Calculated properties

| crystal | symmetry | system | theory | result | measured |
|---|---|---|---|---|---|
| Cu2HgSnTe2S2 | Fmm2 | - | r²SCAN+rVV10 | energy of formation -0.23 eV/atom | - |
| CrSi15(CN2)8N16 | P1 | - | r2SCAN | shear modulus 38 GPa; Young's modulus 100 GPa | - |
| cubic strontium germanate | - | - | HSEsol | calculated least direct gap 3.10 eV; density 6.48 g/cm³; energy above competing phases 58 meV/atom | smallest direct gap = 3.5 eV (cubic perovskite); SrGeO3 (triclinic, P-1): density = 4.47 g/cm³ (direct density measurement) |
| C38-type manganese aluminum germanide(100) surface | - | - | r2SCAN | work function 4.60 eV | - |
| monoclinic La3Rh7As4 (lanthanum rhodium arsenide) | C2/m, no. 12 | (112) surface plane | r2SCAN | work function 3.72 eV | - |
| monoclinic InNbO4 (indium niobate) | P2/c, no. 13 | - | an optimally tuned hybrid (PBE-based) | tuned share of exact exchange at short range 22.2 %; spread of the Wannier function that it's tuned on 1.14 Å² | - |
| Cu2MgGeSe4 | I-42m | - | r²SCAN+rVV10 | volume 22.3 Å³/atom | - |
| monoclinic Ag16Hg7NiSn8Se8S24 | Cm, no. 8 | - | r²SCAN+rVV10 | bulk modulus 49 GPa | - |
| rhombohedral CaHf3N4 (calcium hafnium nitride) | R-3m, no. 166 | - | r2SCAN | bulk modulus 225 GPa | - |
| Y11OsF36 | P1 | - | r2SCAN | shear modulus 52 GPa; Young's modulus 139 GPa | - |
| orthorhombic BiSc3S6 (bismuth scandium sulfide) | Pnma, no. 62 | - | r2SCAN | bulk modulus 61 GPa | - |
| tetragonal FeCoGa4 intermetallic | I4/mmm, no. 139 | - | r2SCAN | energy of formation -0.17 eV/atom | - |
| orthorhombic Cu2MgIn2S5 (copper magnesium indium sulfide) | C222, no. 21 | (150) surface plane | r2SCAN | surface energy 0.60 J/m2 | - |
| rhombohedral Sm2Rh3Ge (samarium rhodium germanide) | R-3m, no. 166 | (01-15) surface plane | r2SCAN | work function 3.41 eV | - |
| monoclinic BiSbTe3 | P2/m, no. 10 | neutral vacancy on the tellurium sublattice | r²SCAN+rVV10 | change of the net moment by a vacancy 0.00 μB | - |
| NaC3ON3 | Pbca | - | HSE06 | calculated least direct gap 3.70 eV | - |